Calculated properties

TiRu2Ni (P4/mmm) by DFT (r2SCAN) -> mean density of states in a window of roughly ±0.2 eV centred on EF 0.927 states/eV per atom, average Fermi velocity 4.146 10⁵ m/s, isotropic shear modulus μ (Hill approximation) 106.0 GPa, Hill Young's modulus EH 278.5 GPa, C11 357.8 GPa, C12 180.4 GPa
IrCo2TiSi5 (#156), +1% isotropic strain within the (0001) plane by SevenNet-0 (machine-learned potential) -> V/N 14 Å^3/atom
ZnIr3La4 (#25), [100] axis strained uniaxially by +3% by DFT-PBEsol -> mean density of states in a window of roughly ±0.2 eV centred on EF 0.651 states/eV per atom, elastic strain energy 3.825 meV per atom, uniaxial stress (tension positive) 1.700 GPa
CuNiCr2 (#123) by DFT (LDA) -> E_form 0.2 eV per atom
Al2ZnCu3 (#74) by AM05 (remark: doubtful: it includes the strain energy of another functional's geometry) -> E_form -0.2 eV per atom
SnAg (#63) by DFT (r2SCAN) -> calculated band gap Eg 0.0 eV
Ga3BN3P (#8), pressurized to 6 GPa by BEEF-vdW -> V/N 12 Å^3/atom
Nb2La5O12 (#12), [100] axis strained uniaxially by +1.5% by vdW-DF-cx -> mean density of states in a window of roughly ±0.4 eV centred on EF 0.111 states/eV per atom
Ga5FeLa (#123) by PET-OMat-S (machine-learned potential) (remark: not the ground state) -> V/N 19 Å^3/atom
AgNaC2N2 (#166) by TASK -> hole conductivity effective mass (directional harmonic mean) 2.324 m_e, optical transition energy (median) 8.783 eV
Pd2NiCo (#187) by DFT (r2SCAN) (remark: doubtful: two programs disagree under PBEsol) -> magnetic moment per atom 0.8 Bohr magnetons per atom
Al5InSbAs5 (#156), pressurized to 4 GPa by TASK -> optical transition energy (median) 5.655 eV
CrHf8 (#139) by DFT-PBEsol -> theoretical density 13.48 g/cm3, average nearest-neighbor distance ⟨dNN⟩ 2.856 angstrom, a 10.60 angstrom, c 3.246 angstrom, mean first-shell distance at the Hf site 3.114 angstrom
Pb3Mg2S4Se (R3m) by DFT-PBEsol (remark: doubtful: the gap is so narrow that the bands may be inverted) -> hole conductivity effective mass (directional harmonic mean) 0.210 m_e
PdIrNi4Ge2 (#115) by SevenNet-l3i5 (machine-learned potential) -> B0 178 GPa
CO2 (#136), pressurized to 2 GPa by PBEsol+D3 -> V/N 12 Å^3/atom; vs experiment: CO2 (Pa-3) at ambient pressure: volume 14.82 Å³/atom (150 K, diffraction)